When BN (F-43m) is measured, the formation enthalpy is -266.8 kJ/mol, or -1.383 eV/atom (cubic (c-BN), 298 K, fluorine combustion calorimetry). With revPBE, we obtain for BN (F-43m) a formation enthalpy of -1.0 eV/atom.
Experimentally, Cu3Au (Pm-3m) has a C11 of 190.7 GPa (fcc, single crystal, ordered) and a C12 of 138.3 GPa (fcc, single crystal, ordered). Experimentally, Cu3Au (fcc, Fm-3m) has a Young's modulus of 114.74 GPa (polycrystal). With r2SCAN+D4, we obtain for L12 Cu3Au (Pm-3m) a polycrystalline shear modulus G of 54.5 GPa, an E_iso of 147 GPa, a Poisson's ratio of a randomly oriented polycrystal of 0.354, a C11 of 210 GPa, a C12 of 148 GPa and a C13 of 148 GPa.
When SiP (Cmc21) is measured, a = 3.526, b = 20.563, c = 13.666 Å (293 K, diffraction, on the paper's own axes). With optB88-vdW, we obtain for orthorhombic silicon monophosphide (Cmc2_1, #36) a unit cell dimension a of 3.544 Å, a unit-cell parameter b of 20.698 Å and a unit cell dimension c of 13.741 Å.
As measured, BaFe12O19 (P63/mmc) has a saturation moment per atom of 0.622 μB (hexaferrite). With r²SCAN, we obtain for barium ferrite (BaFe12O19) (P6_3/mmc, #194) a net spin moment of 0.6 Bohr magnetons per atom.
When CuInO2 (R-3m) is measured, the volume is 13.60 Å³/atom (diffraction). With r2SCAN+D3, we obtain for delafossite copper indium oxide (R-3m, #166) a mean atomic volume of 14 A^3/atom.
In experiments on AuSe (C2/m), a = 8.363 Å (powder X-ray diffraction, on the paper's own axes). Calculations on AuSe (C2/m) with revTPSS yield a unit cell dimension a of 8.625 Å, a unit-cell parameter b of 3.700 Å, a unit cell dimension c of 6.093 Å and a crystallographic angle β of 106.57 °.
In experiments on Bi2Cs (Fd-3m), a = 9.76 Å (C15 Cu2Mg type). Calculations on Laves phase Bi2Cs (Fd-3m, #227) with vdW-DF-cx yield a unit cell dimension a of 9.621 Å.
Experiment gives RuGa (Pm-3m) a formation enthalpy of -70.8 kJ/mol (powder, high-temperature direct synthesis calorimetry). With PBE+D3, we obtain for B2 RuGa (Pm-3m) a formation enthalpy of -0.3 eV/atom.
With r²SCAN, we obtain for L21 MnRh2Ge a mean atomic volume of 14 A^3/atom.
In the lab, Cu2CdGeS4 (Pmn21) shows a volume of 19.85 Å³/atom (diffraction). With vdW-DF-cx, we obtain for wurtzite-stannite Cu2CdGeS4 (Pmn21) a mean atomic volume of 20 A^3/atom.
In the lab, FeP4 (P21/c) shows a band gap of 0.32 eV (monoclinic, 300 K, thermal gap, twice the resistivity activation energy, resistivity vs temperature). Calculations on alpha-iron tetraphosphide (structure from r2SCAN relaxation) with PBE0 yield a calculated energy band gap of 2.7 eV.
In the lab, MnRu2Si (Fm-3m) shows a = 5.887 Å (powder). With r2SCAN+rVV10, we obtain for Heusler MnRu2Si (Fm-3m, #225) a unit cell dimension a of 5.868 Å.
Calculations on scheelite-type calcium molybdenum oxide with DFT-LDA yield a highest Γ phonon frequency (with NAC) of 915 cm-1.
Calculations on trigonal trimagnesium dibismuthide with DFT-LDA yield a C33 of 77.0 GPa, a C44 of 16.2 GPa and a C66 of 16.0 GPa.
In the lab, TiS2 (P-3m1) shows a = 3.412 Å (CdI2 type). With rev-vdW-DF2, we obtain for 1T-titanium(IV) sulfide a unit cell dimension a of 3.391 Å and a unit cell dimension c of 5.666 Å.
With vdW-DF-cx, we obtain for CuAs2O4 (P42/mbc) a bulk elastic modulus of 34 GPa.
With BLYP, we obtain for YCrO4 (I41/amd) a formation enthalpy of -2.8 eV/atom.
In experiments on CsBr (Pm-3m), the bulk modulus is 15.6 GPa (adiabatic). With r²SCAN, we obtain for B2 caesium bromide a bulk elastic modulus of 15 GPa.
Calculations on CdI2-type cobalt dibromide (structure relaxed with r2SCAN+rVV10) with HSE (remark: on the structure from r²SCAN+rVV10) yield a clamped-ion dielectric permittivity ε(∞) of 4.09.
When Ti2O3 (R-3c) is measured, the formation enthalpy is -1520.8 kJ/mol, or -3.1525 eV/atom (s-A (low-temperature), 298 K). Calculations on corundum-type titanium sesquioxide with r2SCAN+D4 yield a formation enthalpy of -3.2 eV/atom.
With PBE0, we obtain for Cr2Ca3Si3O12 garnet a Cr spin moment of 2.47 μB.
With GGA-PBE, we obtain for CrLiGe2O6 pyroxene a calculated energy band gap of 1.9 eV.
Experimentally, Y3Ga5O12 (Ia-3d) has a = 12.27 Å (garnet). With HSE, we obtain for YGG (Y3Ga5O12) (Ia-3d, #230) a unit cell dimension a of 12.276 Å.
With rVV10, we obtain for NdFeO3 (Pnma) (remark: in its own antiferromagnetic order; 4f moments left out) a net spin moment of 0.0 Bohr magnetons per atom.
In the lab, Fe3P (I-4) shows a formation enthalpy of -39 kcal/mol (298 K). With rev-vdW-DF2, we obtain for schreibersite (triiron phosphide) a formation enthalpy of -0.4 eV/atom.
In the lab, SiP2 (Pa-3) shows a volume of 15.36 Å³/atom (diffraction). With OFR2, we obtain for pyrite-type SiP2 (Pa-3) a mean atomic volume of 16 A^3/atom.
In the lab, SnPtTi (F-43m) shows a = 6.16 Å (diffraction). With r²SCAN, we obtain for half-Heusler SnPtTi a unit cell dimension a of 6.194 Å.
With DFT-LDA, we obtain for rubidium tetrachlorocuprate(II) (Rb2CuCl4) (Cmce, #64) a formation enthalpy of -1.6 eV/atom.
Calculations on scheelite-type strontium molybdate(VI) (I4_1/a, #88) (structure relaxed with r2SCAN+rVV10) with r²SCAN yield a clamped-ion dielectric permittivity ε(∞) of 3.51.
Experiment gives In2Na2GeSe6 (Cc) a band gap of 2.47 eV (monoclinic). With r2SCANh, we obtain for In2Na2GeSe6 (Cc, #9) a calculated energy band gap of 2.5 eV.
Experimentally, AgTe (Pnma) has a = 20.1, b = 8.882, c = 4.614 Å (diffraction, on the paper's own axes). With vdW-DF-cx, we obtain for empressite (AgTe) a unit cell dimension a of 19.994 Å, a unit-cell parameter b of 8.850 Å and a unit cell dimension c of 4.495 Å.
In experiments on Cd2SnO4 (Pbam), a = 5.546, b = 9.888, c = 3.193 Å (diffraction, on the paper's own axes). With optB88-vdW, we obtain for Cd2SnO4 (Pbam) a unit cell dimension a of 5.630 Å, a unit-cell parameter b of 10.027 Å and a unit cell dimension c of 3.228 Å.